Calculated properties

With SevenNet-l3i5 (machine-learned potential), we obtain for hexagonal Ta4Ru2C3N3 (space group No. 189) a formation energy of -0.41 eV per atom.

Calculations on an atomically thin sheet of NbMoSe2Te2 (-3% in-plane biaxial strain) with DFT-PBE (remark: doubtful) yield a workfunction of 4.96 eV.

With SevenNet-l3i5 (machine-learned potential), we obtain for AgCdN (space group P-6m2) an isotropic shear modulus μ (Hill approximation) of 19.35 GPa, an E_VRH of 53.46 GPa, an elastic stiffness constant C11 of 94.06 GPa, an elastic stiffness constant C12 of 63.73 GPa, an elastic stiffness constant C13 of 46.21 GPa and an elastic stiffness constant C33 of 198.4 GPa.

With DFT-PBEsol, we obtain for tetragonal GeSi2 (space group No. 119) ((001) biaxial strain, ε = -1%) a strain energy per atom of 2.120 meV atom⁻¹ and a mean biaxial stress (tension positive) of -1.616 GPa.

Calculations on trigonal YScAlN3 (yttrium scandium aluminum nitride) (space group No. 156) (uniaxial strain ε = -2.4% along [1-100]) with PET-OMAD-S (machine-learned potential) yield a volume per atom of 11.1 Å^3/atom.

Calculations on DyNi2Sb2 (space group P4/nmm) with DFT-PBE yield a lattice parameter along the a axis of 4.398 Å and a lattice parameter c of 10.05 Å.

With PBE+D3(BJ), we obtain for trigonal Sn2SSe3 (space group No. 156) (keeping the Pt2SSe3 lattice) an average nearest-neighbor distance of 2.605 Å and a ⟨d⟩ from the Sn site to its 6 NNs of 2.613 Å.

With GFN1-xTB (tight binding), we obtain for monoclinic NbTi5C2N2 (space group No. 5) a bulk modulus B of 213 GPa.

With DFT-PBE, we obtain for monoclinic Pt2Ru2GeSi3 (space group No. 6) (+3% biaxial strain parallel to (001), zero out-of-plane strain) a strain energy per atom of 31.26 meV atom⁻¹ and a mean biaxial stress (tension positive) of 10.57 GPa.

With DFT-r2SCAN, we obtain for monoclinic Rb2Cu3VF10 (rubidium copper vanadium fluoride) (space group No. 12) a net spin moment of 0.25 μB per atom.

With DFT-HSE06, we obtain for an atomically thin sheet of BiSb3Se2Te4 (ε_yy = +1.6%, other strain components zero, y in-plane and ⊥ shortest lattice vector) a calculated band gap of 0.94 eV.

With DFT-PBE, we obtain for a sheet of Re2Se3Te a DOS(E_F) of 0.278 states/eV per atom.

Calculations on trigonal Mo2GeSn (space group No. 156) with SevenNet-l3i5 (machine-learned potential) yield a volume per atom of 20.7 Å^3/atom.

With DFT-PBE, we obtain for rhombohedral Pb3CdSSe3 (space group No. 160) a volume per atom of 27.9 Å^3/atom.

Calculations on HfZrNbN3 (space group P-3m1) (P-3m1 order with 0% unlike pairs) with DFT-PBE yield a formation energy of -1.49 eV per atom.

Calculations on rhombohedral Co3NiSi4 (cobalt nickel silicide) (space group No. 146) (under 12 GPa) with DFT-PBE yield a volume per atom of 10.4 Å^3/atom.

With DFT-PBE, we obtain for hexagonal ZrP2 (zirconium phosphide) (space group No. 191) an electronic DOS in a window of about ±0.2 eV centered on the Fermi energy of 0.636 states/eV per atom, a direction-averaged Drude plasma frequency of 7.919 eV, a bare in-plane plasma frequency ω_p,ab of 8.575 eV, a free-carrier plasma energy in the c direction of 6.409 eV, a directionally averaged resistivity–mean free path product of 6.873 10⁻¹⁶ Ω m² and an ab-plane ρ × λ of 5.995 10⁻¹⁶ Ω m².

Calculations on trigonal Ga4P3As (space group No. 156) with PW91 (remark: doubtful: it includes the strain energy of another functional's geometry) yield a formation energy of -0.38 eV per atom.

Calculations on an atomically thin sheet of BiSb3S6 (-0.8% in-plane biaxial strain) with DFT (LDA) yield a calculated band gap of 0.69 eV.

With DFT-PBEsol, we obtain for monoclinic Sc2InAlO6 (scandium indium aluminum oxide) (space group No. 8) (keeping the Sc2GaAlO6 lattice) an average nearest-neighbor distance of 1.959 Å and a ⟨d⟩ from the In site to its 4 NNs of 2.052 Å.

With SCAN, we obtain for cubic Nb (space group No. 229) an electronic DOS in a window of about ±0.2 eV centered on the Fermi energy of 1.497 states/eV per atom and an average Fermi velocity of 5.708 10⁵ m/s.

Calculations on Mg2Cd2STe3 (space group Pmm2) with PET-OMat-S (machine-learned potential) yield a frequency of the lowest Γ-point optical mode (negative values denote imaginary frequencies) of 34.33 cm⁻¹.

With DFT-PBEsol, we obtain for orthorhombic Cu2AlGaO4 (copper aluminum gallium oxide) (space group No. 44) a volume per atom of 10.4 Å^3/atom.

Calculations on monoclinic GeSb2SeTe3 (space group No. 8) with DFT (LDA) yield a calculated band gap of 0.16 eV.

Calculations on BaF2 (space group Pnma) (on the lattice of PbF2) with DFT-PBEsol yield an average nearest-neighbor distance of 2.541 Å and a ⟨d⟩ from the Ba site to its 7 NNs of 2.583 Å.

With DFT (LDA), we obtain for monoclinic MgZn3O4 (magnesium zinc oxide) (space group No. 9) ((001) biaxial strain, ε = -2%) an electron effective mass of 0.23 m₀.

With DFT-PBEsol, we obtain for wurtzite InSb (space group P63mc) (started as wurtzite) a volume per atom of 34.7 Å^3/atom. In experiments on InSb (F-43m), the volume is 33.85 Å³/atom (diffraction).

With DFT-r2SCAN, we obtain for hexagonal TiF (titanium fluoride) (space group No. 194) (under 10 GPa) (remark: doubtful: it includes the strain energy of another functional's geometry) a ΔH relative to P42/mmc of 45.77 meV atom⁻¹.

Calculations on an atomically thin sheet of ZrPtS2Se2 with revPBE (remark: doubtful) yield a CBM depth below vacuum of 4.67 eV.

With DFT-r2SCAN, we obtain for orthorhombic BaSrHf2O6 (barium strontium hafnium oxide) (space group No. 25) (+3% biaxial strain parallel to (100), zero out-of-plane strain) a calculated smallest direct gap of 4.438 eV.

With PBE+U, we obtain for rhombohedral SbFeO3 (space group No. 161) a largest local spin magnetic moment μ_spin of 4.181 Bohr magnetons.

With MEAM (force field), we obtain for L11 PtCu (space group No. 166) ((0001) biaxial strain, ε = -0.5%) a volume per atom of 13.8 Å^3/atom.